[DFT-PBEsol] delta-Pd₂Al₃ in P3̄m1, trigonal: V/N = 16 A^3/atom
[DFT-r2SCAN] ZnInGaSnN4 in Pm: V/N = 13 A^3/atom
[optB86b-vdW] BaAlAu₂Zn in I4̄m2, tetragonal: V/N = 23 A^3/atom
[SG4] rock salt aluminum nitride: V/N = 8 A^3/atom [expt.: AlN (P63mc): volume 10.43 Å³/atom (diffraction)]
[PET-MAD-S 1.6 (machine-learned potential)] Y₃LuCo₄ in Cm, monoclinic: V/N = 20 A^3/atom
[OFR2] NbIr in P4/mmm: V/N = 16 A^3/atom [expt.: volume 15.66 Å³/atom (diffraction)]
[DFT (LDA)] InGa₅Sb₆ in P3m1, trigonal: V/N = 29 A^3/atom
[DFT-PBEsol] RuAgZn₂ in Fm3̄m, cubic: V/N = 14 A^3/atom
[HISS] Hf3ZrGe4Sb4 in I4mm, at 1 GPa: V/N = 20 A^3/atom
[PET-OMat-S (machine-learned potential)] Ga₂Se₂Te in I4₁md, tetragonal, [001] axis strained uniaxially by +1%: V/N = 31 A^3/atom [expt.: unstrained Ga2Se2Te (I41md): volume 28.26 Å³/atom (diffraction)]
[DFT-PBEsol] Ca₂CdC₃N₆ in C2/m, monoclinic (remark: doubtful: it relaxed to a cell whose proportions differ from the given one's by over 8%): V/N = 14 A^3/atom
[DFT-r2SCAN] RaNaSF in P4/nmm, tetragonal: V/N = 24 A^3/atom
[PET-OMat-S (machine-learned potential)] Mg₂ZnS₃ in P3̄m1, trigonal: V/N = 17 A^3/atom
[DFT (LDA)] Heusler Co2MnSb in Fm-3m: V/N = 13 A^3/atom
[DFT-PBEsol] ordered BaGa₀.₅Al₀.₅ in R3m, rhombohedral, +3% biaxial strain parallel to (0001): V/N = 40 A^3/atom
[DFT-HSE06] In2PSb in C2/m: V/N = 24 A^3/atom
[DFT-PBEsol] Hg8S5Te3 in P3m1: V/N = 29 A^3/atom
[DFT-r2SCAN] ordered AuInTe₁.₅Se₀.₅ in P1, triclinic: V/N = 31 A^3/atom
[DFT-r2SCAN] In₂ZnGeN₄ in I4̄, tetragonal: V/N = 13 A^3/atom
[BEEF-vdW] YScNb₂Ge₂ in P4mm, tetragonal: V/N = 20 A^3/atom
[DFT-r2SCAN] PdAuZn in I4mm: V/N = 15 A^3/atom
[HSEsol] Ta₄SnC₂P in P6̄m2, hexagonal: V/N = 14 A^3/atom
[DFT-PBEsol] ordered Hf₀.₂₅Zr₀.₇₅Pd₂ in Immm, orthorhombic: V/N = 17 A^3/atom
[DFT-HSE06] Cd₄Zn₂Se₃STe₂ in C2, monoclinic: V/N = 28 A^3/atom